{"formula": "NaPt₂Se₃", "sg": "R3̄m, #166", "xc": "HSE06", "calculated smallest direct gap [eV]": 1.343}
{"formula": "Sc₂CdO₄", "sg": "R3m, #160", "case": "lattice parameters set to Sc₂ZnO₄ values", "xc": "TM", "calculated smallest direct gap [eV]": 2.410}
{"formula": "Ge₃Ga₃Sb₃SeS₂", "sg": "P31m, #157", "case": "-2% [112̄0] uniaxial strain", "xc": "HSE06+D3(BJ)", "calculated smallest direct gap [eV]": 0.647, "E_strain [meV atom⁻¹]": 2.793, "longitudinal stress in uniaxial tension (+) or compression (−) [GPa]": -1.792}
{"formula": "AlSiCN", "sg": "P3m1, #156", "xc": "HSE06", "calculated smallest direct gap [eV]": 5.400}
{"formula": "wurtzite BeTe", "xc": "HSE06", "calculated smallest direct gap [eV]": 3.571, "lab value": "BeTe (zinc blende, F-43m): smallest direct gap 4.1 eV (300 K, optical reflection)"}
{"formula": "CsKWO2F4", "sg": "Cm", "case": "+3% biaxial strain in the (001) plane, other dimensions held", "xc": "RS-DDH", "calculated smallest direct gap [eV]": 7.121}
{"formula": "hexagonal BN", "xc": "DD-PBE0", "calculated smallest direct gap [eV]": 6.852, "lab value": "BN (hexagonal layered, P63/mmc): smallest direct gap 6.36 eV (film, 300 K, photocurrent excitation spectroscopy)"}
{"formula": "Sr₂ZnO₂I₂", "sg": "C2/m, #12", "xc": "HSE06", "calculated smallest direct gap [eV]": 4.548}
{"formula": "MgSiO₃", "sg": "Ibam, #72", "case": "[001]–[010] shear strain: +3.38%", "xc": "r2SCAN", "calculated smallest direct gap [eV]": 5.302, "lab value": "unstrained MgSiO3 (enstatite, Pbca): band gap 8.8 eV (300 K, normal-incidence specular reflectance)"}
{"formula": "Pb₂CdSn₂S₅", "sg": "R3̄m, #166", "xc": "PBEsol", "remark": "doubtful: the gap is so narrow that the bands may be crossed or inverted", "calculated smallest direct gap [eV]": 0.108}
{"formula": "Na₃TaS₄", "sg": "P4̄3m, #215", "xc": "r2SCAN", "calculated smallest direct gap [eV]": 3.769}
{"formula": "Ba3AsCl3", "sg": "Pm-3m", "case": "on the lattice of Sr3AsCl3", "xc": "HSE06", "calculated smallest direct gap [eV]": 1.072}
{"formula": "Ca₃La₄O₉", "sg": "R32, #155", "xc": "HSE06", "calculated smallest direct gap [eV]": 4.827}
{"formula": "RbMgAgTe₂", "sg": "I4̄m2, #119", "case": "-1% [001] uniaxial strain", "xc": "LDA", "calculated smallest direct gap [eV]": 1.501}
{"formula": "CdZn₂S₂Se", "sg": "I4̄m2, #119", "case": "at 3 GPa", "xc": "HSEsol", "calculated smallest direct gap [eV]": 2.425}
{"formula": "half-Heusler ZrRhBi", "case": "+1% biaxial strain parallel to (001)", "xc": "r2SCAN", "calculated smallest direct gap [eV]": 1.313}
{"formula": "RbTe", "sg": "Pbam, #55", "xc": "HISS+SOC", "calculated smallest direct gap [eV]": 1.910}
{"formula": "Sc2PbHfO6", "sg": "R3", "xc": "DD-r2SCANH+SOC", "calculated smallest direct gap [eV]": 4.655}
{"formula": "HgBeZn₂S₂Se₂", "sg": "P2, #3", "case": "[001]–[010] shear strain: +4.5%", "xc": "GW (G0W0 from HSE06)", "calculated smallest direct gap [eV]": 2.416}
{"formula": "Na₂PbCdCl₆", "sg": "R3, #146", "case": "+1% [11̄00] uniaxial strain", "xc": "r2SCAN", "calculated smallest direct gap [eV]": 4.207}
{"formula": "K₂Li₂PtO₄", "sg": "C2/m, #12", "xc": "LDA", "calculated smallest direct gap [eV]": 1.319}
{"formula": "Ge3Si11", "sg": "R3m", "case": "+1.6% uniaxial strain along [1-100]", "xc": "GFN1-xTB (tight binding)", "calculated smallest direct gap [eV]": 0.981}
{"formula": "Au2AlGaS4", "sg": "I-4", "case": "on the lattice of Ag2AlGaS4", "xc": "DD-RSH-CAM", "calculated smallest direct gap [eV]": 1.787}
{"formula": "ScY₂AlO₆", "sg": "C2/m, #12", "case": "lattice parameters set to ScIn₂AlO₆ values", "xc": "HSE06", "calculated smallest direct gap [eV]": 5.877}